crystal  space group  system  functional  remark  result  observed
Zn3Al  C2/m  (010) in-plane biaxial strain of -1%  HISS  -  calculated band gap 0.0 eV  -
ordered Si0.5Ge0.5  P-6m2  +3.6% shear, axes [0001] and [11-20]  LDA  -  lowest optical phonon at the zone centre (negative if imaginary) 61.07 cm⁻¹  -
ReIr5  Cmmm  (001) in-plane biaxial strain of +1.5%  HSE06  -  density of states within about 0.2 eV of the Fermi level 0.585 states/eV per atom; energy relative to the unstrained cell 13.97 meV/atom; mean in-plane stress, positive in tension 10.33 GPa  -
CsGdO2  P6_3/mmc  -  r2SCAN  -  lowest optical phonon at the zone centre (negative if imaginary) 34.85 cm⁻¹  -
ordered Mg0.5Cd0.5O  Pmmn  -  r2SCAN  -  hole mass (harmonic mean over directions) 1.286 m_e; energy relative to the R-3m structure 11.98 meV/atom  -
Ba3ZnCdSb4  Cm  -  r2SCAN  -  energy of formation -0.9 eV per atom  -
Cd4Co  I4/m  -  vdW-DF3-opt2  -  calculated band gap 0.0 eV  -
Ti3Pd5  P4/mmm  -  optB86b-vdW  -  density of states within about 0.2 eV of the Fermi level 0.716 states/eV per atom  -
Ba2N2F  C2/c  (001) in-plane biaxial strain of -2%  r2SCAN  -  density of states within about 0.2 eV of the Fermi level 0.352 states/eV per atom; mean in-plane stress, positive in tension -1.770 GPa  -
CdI2-type SiS2  -  uniaxial [11-20] strain of +2.25%  PET-OMAD-S+D3(BJ) (machine-learned potential)  without LO-TO splitting  top optical phonon 570 cm⁻¹  unstrained SiS2 (bulk chain structure of edge-sharing tetrahedra, Ibam): highest zone-centre phonon = 630 cm⁻¹ (Raman)
TiNbRu2  P4/mmm  +2.4% shear strain between [100] and [001]  r2SCAN  -  density of states within about 0.2 eV of the Fermi level 0.949 states/eV per atom; mean Fermi velocity 3.338 10⁵ m/s; energy relative to the unstrained cell 2.407 meV/atom; shear stress 2.083 GPa  -
ordered In1.5Ga0.5O3  Cmc2_1  P = 12 GPa  PBEsol0  -  calculated band gap 3.2 eV  -
IBr3Cl4  Pm  -  r2SCAN+D3(BJ)  doubtful  hole mass (harmonic mean over directions) 2.311 m_e  -
ordered Al0.5Ga0.5Co  Fm-3m  -  PBEsol  -  energy of formation -0.5 eV per atom  -
Ti2WAl5  Pmm2  -  HSE06  -  density of states within about 0.2 eV of the Fermi level 0.334 states/eV per atom; shear modulus (Hill average) 77.29 GPa; Young's modulus (Hill average) 194.6 GPa; Poisson's ratio (Hill average) 0.259; longitudinal speed of sound in a polycrystal 6.543 km/s; transverse speed of sound in a polycrystal 3.733 km/s  -
Sb4AlNAs4  I-4  -  HSE06  -  energy of formation 0.2 eV per atom  -